DFT results

Formula, Symmetry, System, Theory, Average volume per atom [A^3/atom], experimental value
cubic KNbO3, -, +1.5% (001) biaxial strain, AM05, 13.0, unstrained KNbO3 (P4mm): volume = 12.98 Å³/atom (diffraction)
wurtzite ZnS, -, -, PBEsol+D3(BJ), 19.1, volume = 19.81 Å³/atom (diffraction)
cobalt pentlandite (Co9S8), -, -1% (001) biaxial strain, DFT (PBEsol), 13.0, unstrained Co9S8 (Fm-3m): volume = 14.39 Å³/atom (diffraction)
V2InC, "P63/mmc, no. 194", +1.5% (0001) biaxial strain, SevenNet-l3i5 (machine-learned potential), 13.7, -
In3Ga2AlP6, "Cm, no. 8", -, DFT (PBEsol), 22.7, -
ordered KCaCl2.5Br0.5, "Cmmm, no. 65", -, rev-vdW-DF2, 31.5, -
theta-CuGa2, P4/mmm, -, DFT (PBEsol), 15.1, volume = 15.59 Å³/atom (diffraction)
antiperovskite Sc3TlC, -, -, DFT (PBE), 18.9, -
Sn2CSe6, "C222, no. 21", under 4.5 GPa, DFT (LDA), 28.2, -
Pd5TlAs, "P4/mmm, no. 123", "ε_[100] = -1%, uniaxial", DFT (PBEsol), 16.1, -
BaNi2AsSb, "I4mm, no. 107", "ε_[001] = +1.5%, uniaxial", DFT (PBEsol), 21.1, -
Si8C7Ge, P3m1, at 2 GPa, rev-vdW-DF2, 11.7, -
Ru, Fm-3m, -, SCAN, 13.5, Ru (P63/mmc): volume = 13.55 Å³/atom (diffraction)
CSi5, "P-6m2, no. 187", -, DFT (r2SCAN), 16.7, -
In2BP2As, "I-4m2, no. 119", -, MACE-MPA-0 (machine-learned potential), 21.7, -
PdCoNi2, P-6m2, -, DFT (PBEsol), 11.6, -